Q: What does r²SCAN0 give for Br4FeLi (#82)?
A: The theoretical VBM–CBM gap is 4.23 eV.

Task: estimate the r²SCAN+D3(BJ) result for LiMgNaTe2 (#156).
Answer: theoretical VBM–CBM gap 2.67 eV

Q: What does AM05 give for Ga2NAs (Pmc21)?
A: The theoretical VBM–CBM gap is 0.00 eV.

Task: estimate the mBEEF result for Al4In3Sb7 (#160).
Answer: theoretical VBM–CBM gap 0.80 eV

Task: estimate the r2SCAN result for Au2HgCl2Br2 (C2) (on the lattice of Ag2HgCl2Br2).
Answer: theoretical VBM–CBM gap 1.51 eV

Q: What does SOGGA11-X give for beryllia (#136)?
A: The theoretical VBM–CBM gap is 11.50 eV.
Measurements on BeO (P63mc) find a band gap of 10.6 eV.

Q: What does TASK give for Ag3Br6Lu (#146)?
A: The theoretical VBM–CBM gap is 3.70 eV.

Q: What does r²SCAN+rVV10 give for AlRuTa (#189)?
A: The theoretical VBM–CBM gap is 0.00 eV.

Q: What does r²SCANh give for Cu2Ga2STe3 (#5)?
A: The theoretical VBM–CBM gap is 1.42 eV.

Task: estimate the HISS result for NbRu6Si4W (#139) (at 6 GPa).
Answer: theoretical VBM–CBM gap 0.00 eV

Q: What does HSE06 give for germanium diarsenide (#205)?
A: The theoretical VBM–CBM gap is 0.00 eV.
When GeAs2 (Pbam) is measured, the band gap is 1.06 eV.

Q: What does HSE06 give for TiAu2 (I4/mmm) (-2.4% biaxial strain in the (100) plane)?
A: The theoretical VBM–CBM gap is 0.00 eV.

Task: estimate the HSE06 result for fluorite-type cobalt disilicide (#225) (+2% biaxial strain in the (110) plane).
Answer: theoretical VBM–CBM gap 0.00 eV

Task: estimate the r2SCAN result for Cu2HgS4Sn (#121) (-1% uniaxial strain along [110]).
Answer: theoretical VBM–CBM gap 0.00 eV
In experiments on unstrained Cu2HgS4Sn (I-42m), the band gap is 0.9 eV (powder, diffuse reflectance).

Task: estimate the HISS result for Hf2RuW (#123).
Answer: theoretical VBM–CBM gap 0.00 eV

Q: What does HISS give for NiGaAl (F-43m)?
A: The theoretical VBM–CBM gap is 0.00 eV.

Q: What does r²SCAN-L give for GePPd2Sr (#107)?
A: The theoretical VBM–CBM gap is 0.00 eV.

Task: estimate the PBE0-1/3 result for LiMgO4V (#63) (at 5 GPa).
Answer: theoretical VBM–CBM gap 6.61 eV
As measured, LiMgO4V (Cmcm) at ambient pressure has a band gap of 3.43 eV (powder, UV-Vis diffuse reflectance).

Q: What does HSE06 give for AgAl2CuO4 (#187) (+1% biaxial strain in the (0001) plane)?
A: The theoretical VBM–CBM gap is 2.49 eV.

Q: What does HSE06 give for AlIn2N4Sc (#8)?
A: The theoretical VBM–CBM gap is 2.69 eV.

Q: What does rVV10 give for HfNb2Se6 (#162)?
A: The theoretical VBM–CBM gap is 0.00 eV.

Q: What does HSE03 give for GaAl3As2Bi2 (P3m1) (on the lattice of GaAl3As2Sb2)?
A: The theoretical VBM–CBM gap is 0.00 eV.

Task: estimate the HSE06 result for GaKTe2 (#140).
Answer: theoretical VBM–CBM gap 1.47 eV

Task: estimate the HSE06 result for beta-PbO2 (P42/mnm) (-1.2% biaxial strain in the (100) plane).
Answer: theoretical VBM–CBM gap 0.59 eV
In experiments on unstrained PbO2 (β, P42/mnm), the optical gap is 1.7 eV.

Q: What does HSE06 give for ordered SrI0.5Br1.5 (#115)?
A: The theoretical VBM–CBM gap is 4.71 eV.

Task: estimate the HSE12s result for CdPbSe8Zn6 (#111).
Answer: theoretical VBM–CBM gap 1.09 eV

Task: estimate the MS0 result for Cl2FLu (#15).
Answer: theoretical VBM–CBM gap 5.60 eV

Q: What does SOGGA give for AgCo4ZnZr4 (#12)?
A: The theoretical VBM–CBM gap is 0.00 eV.

Task: estimate the r²SCAN+SOC result for Cs2H6Sn (#164).
Answer: theoretical VBM–CBM gap 2.09 eV

Q: What does HSE06 give for BaCa3CdTe5 (#8) (on the lattice of BaSrCa3Te5)?
A: The theoretical VBM–CBM gap is 2.16 eV.

Q: What does r2SCAN give for CdPb5Se6 (#12)?
A: The theoretical VBM–CBM gap is 1.04 eV.

Q: What does HSE06 give for Br3Fr2I2Na3 (#12)?
A: The theoretical VBM–CBM gap is 4.55 eV.